r²SCAN+D3(BJ)+SOC predicts that RhAsSe in P213 has a volume of 17.5 Å³ per atom. r2SCAN predicts that CsLiCu2Br4 in I222 has a volume of 32.3 Å³ per atom. SevenNet-l3i5 (machine-learned potential) gives Y3AuAl3Si2 in P-62m a volume of 19.9 Å³ per atom. r2SCAN predicts that hafnium indium carbide (Hf2InC) in R3m has a volume of 17.6 Å³ per atom. PBEsol predicts that Y4CoNi2Ga in Pmm2 has a volume of 20.1 Å³ per atom. vdW-DF2 predicts that aluminium monoselenide (AlSe) in Cm has a volume of 27.5 Å³ per atom. r2SCAN gives CaLa4Y in P4/mmm a volume of 37.5 Å³ per atom. rev-vdW-DF2 gives TaVMo2S6Se2 in Pm a volume of 18.5 Å³ per atom. In the lab, TaN (P6/mmm) shows a volume of 11.31 Å³/atom (diffraction). r2SCAN predicts that TaN in I41md has a volume of 10.8 Å³ per atom. PET-OMat-S (machine-learned potential) gives SrCaSi2N2 in P21/m a volume of 17.1 Å³ per atom. PBEsol gives Cu3Si in P63/mmc a volume of 11.6 Å³ per atom. Experimentally, MgS (Fm-3m) has a volume of 17.61 Å³/atom (diffraction). PBEsol predicts that magnesium monosulfide (MgS) in F-43m has a volume of 22.5 Å³ per atom.